DFT results

SnS (space group Pnma), +1.5% biaxial strain in the (100) plane; PET-MAD-S 1.6 (machine-learned potential); volume 25.8 Å3/atom [experiment: unstrained SnS (Pnma): volume = 24.54 Å³/atom (diffraction)]